With LDA, we obtain for orthorhombic Ba3SnS4 (space group No. 25) a calculated band gap of 1.0 eV.
With HSE, we obtain for monoclinic Cd6SnS3Se4 (space group No. 8) (remark: doubtful) a calculated band gap of 0.4 eV.
Calculations on orthorhombic MgVO3 (space group No. 63) (-2% biaxial strain in the (010) plane) with PBEsol+DMFT yield a largest persistent d-electron local moment in the paramagnet of 1.013 μB and a maximum instantaneous local moment of a d shell of 1.586 μB.
With LDA, we obtain for tetragonal NiPd2Fe (space group No. 123) (-1% biaxial strain in the (001) plane) (remark: doubtful) a mean magnitude of the group velocity on the Fermi surface of 2.689 10⁵ m/s.
With GGA-PBEsol, we obtain for tetragonal Sc3ZrPd2 (space group No. 123) a volume per atom of 19 Å³/atom.
Calculations on Ti6InSn (space group Pmm2) with OFR2 (remark: doubtful: it includes the strain energy of another functional's geometry) yield a formation energy from the elements of -0.2 eV per atom.
Calculations on monoclinic GaBiTa2O8 (space group No. 8) (on the lattice of InGaTa2O8) with GGA-PBEsol (remark: doubtful) yield a me* of 3.36 m0.
Calculations on hexagonal Y3PdIn5 (space group No. 189) (+1.5% uniaxial strain along [1-100], other dimensions held) with r2SCAN+SOC yield a calculated band gap of 0.0 eV.
Calculations on Pd2Cu13 (space group P-1) with r²SCAN yield a volume per atom of 12 Å³/atom.
With HSE06+D3, we obtain for monoclinic C10H10O2S2 (space group No. 15) (+1.5% biaxial strain in the (010) plane) a calculated smallest direct gap of 4.772 eV, a strain energy Es of 0.091 meV per atom and a direction-averaged in-plane stress σip (positive for tension) of 0.312 GPa.
With r²SCAN, we obtain for monoclinic CsGaSe2 (space group No. 15) a transverse acoustic velocity vT in polycrystalline form of 1.278 km/s and a θD from the mean sound velocity of 129.7 K.
With r²SCAN, we obtain for tetragonal TiFe2Cd (space group No. 123) (remark: doubtful) a net magnetic moment μ of 0.9 μ_B/atom.
Calculations on Ru2Co8In5Ga (space group I4/mmm) with SevenNet-0 (machine-learned potential) yield a volume per atom of 14 Å³/atom.
With GGA-PBEsol, we obtain for monoclinic Cd4Zn2S3Te3 (space group No. 8) (remark: doubtful: the gap is so narrow that the bands may be crossed or inverted) a calculated band gap of 0.1 eV.
Calculations on Cd2Mg2Se3Te (space group P3m1) with GGA-PBEsol yield an absorption edge at α = 10 μm⁻¹ of 2.697 eV, a reflectance (589 nm) of 23.29 %, an optical constant n at 589 nm of 2.842, a k at 589 nm of 0.243, an optical constant n at 193 nm of 1.821 and a k at 193 nm of 1.970.
With r²SCAN, we obtain for Au2SnBi (space group P-6m2) (P-6m2 order with 100% unlike pairs) a volume per atom of 25 Å³/atom.
With MACE-MPA-0 (machine-learned potential), we obtain for tetragonal ZrPtGe2 (space group No. 129) a bulk modulus B0 of 137 GPa.
With evGW@r2SCAN, we obtain for Ba3ZnP2O (space group P4/mmm) (at 4.5 GPa) a calculated band gap of 1.3 eV.
With r²SCAN, we obtain for B4AlP3As2 (space group Imm2) a mass per unit volume of 3.691 g/cm3, an average distance from each atom to its closest neighbor of 2.024 Å, a unit-cell edge length a of 3.384 Å, a lattice parameter b of 17.09 Å, a lattice parameter c of 4.868 Å and an average B-site bond length (4 nearest neighbors) of 2.047 Å.
Calculations on cubic Zr3TiO8 (space group No. 215) (-2.4% biaxial strain in the (001) plane) with GGA-PBEsol yield a strain energy Es of 18.54 meV per atom and a direction-averaged in-plane stress σip (positive for tension) of -11.57 GPa.
Calculations on monoclinic NiWO4 (+3% uniaxial strain along [010]) with mBEEF yield a calculated band gap of 1.8 eV. Experiment gives NiWO4 (P2/c) an optical gap of 3.0 eV (from a Tauc plot that assumes an indirect gap, at room temperature, by optical absorption, on a platelet of compacted powder).
With GGA-PBEsol, we obtain for monoclinic Co2Hf3Si4 (space group No. 12) a volume per atom of 15 Å³/atom.
Calculations on LiBi4Sb3O14 (space group C2/c) with GGA-PBEsol yield a static dielectric constant of 30.
With HSE06+D3, we obtain for C4H6Cl10Si4 (space group P-1) a calculated smallest direct gap of 6.514 eV.